{"formula": "Li2PdSb", "sg": "F-43m", "xc": "r2SCAN+rVV10", "volume [Å³/atom]": 15.8}
{"formula": "CaPd7Sb", "sg": "P4/mmm", "xc": "r²SCAN", "volume [Å³/atom]": 17.3}
{"formula": "AgCdSb2O7", "sg": "Imma", "xc": "r²SCAN", "volume [Å³/atom]": 12.5}
{"formula": "ordered InBr0.5Cl0.5", "sg": "Fm-3m", "xc": "r2SCAN+rVV10", "volume [Å³/atom]": 28.5}
{"formula": "BaLa2Sc2O7", "sg": "P42/mnm", "xc": "r²SCAN", "volume [Å³/atom]": 14.6}
{"formula": "BaThAu4", "sg": "P6/mmm", "xc": "r2SCAN+rVV10", "volume [Å³/atom]": 25.6}
{"formula": "Cs2SiF6", "sg": "Fm-3m", "measured": "volume 19.52 Å³/atom (diffraction)", "xc": "r²SCAN", "volume [Å³/atom]": 19.5}
{"formula": "K2YbI2Br2", "sg": "Pbam", "case": "spin-restricted", "xc": "r2SCAN+rVV10", "volume [Å³/atom]": 38.2}
{"formula": "CsCaHfF7", "sg": "Pbcm", "xc": "r²SCAN", "volume [Å³/atom]": 17.1}
{"formula": "In2ThBr6", "sg": "C2/c", "xc": "r2SCAN+rVV10", "volume [Å³/atom]": 31.6}
{"formula": "ArHgAs4O6", "sg": "P6/mmm", "xc": "vdW-DF3-opt2", "volume [Å³/atom]": 23.5}
{"formula": "Sc2HfO4I2", "sg": "P-3m1", "xc": "r2SCAN+D4", "volume [Å³/atom]": 17.1}
{"formula": "gamma-LiBO2", "measured": "LiBO2 (P21/c): volume 9.26 Å³/atom (diffraction)", "xc": "rev-vdW-DF2", "volume [Å³/atom]": 7.2}
{"formula": "BaLaAu", "sg": "P63/mmc", "xc": "r2SCAN+rVV10", "volume [Å³/atom]": 32.0}
{"formula": "LaNbO4", "sg": "I41/amd", "measured": "LaNbO4 (C2/c): volume 13.95 Å³/atom (diffraction)", "xc": "r²SCAN", "volume [Å³/atom]": 16.5}
{"formula": "BaSrPdBi", "sg": "F-43m", "xc": "r2SCAN+rVV10", "volume [Å³/atom]": 31.9}
{"formula": "Tl2MgCl4", "sg": "I4/mmm", "xc": "r²SCAN", "volume [Å³/atom]": 27.9}
{"formula": "CsCl-type TiBe", "xc": "r2SCAN+rVV10", "volume [Å³/atom]": 12.5}
{"formula": "LiHf2Os3Si3", "sg": "Amm2", "xc": "r²SCAN", "volume [Å³/atom]": 14.8}
{"formula": "Pd6As2Te", "sg": "P-62m", "xc": "PBEsol", "volume [Å³/atom]": 15.9}
{"formula": "Sc5Ga7O18", "sg": "P31m", "xc": "r²SCAN", "volume [Å³/atom]": 10.8}
{"formula": "NaNbO(SeO3)2", "sg": "Cmc21", "xc": "r2SCAN+rVV10", "volume [Å³/atom]": 13.7}
{"formula": "Ca3Y2Pd5", "sg": "P4/mmm", "xc": "r²SCAN", "volume [Å³/atom]": 21.6}
{"formula": "AlSiS3", "sg": "R-3", "xc": "r²SCAN", "volume [Å³/atom]": 20.1}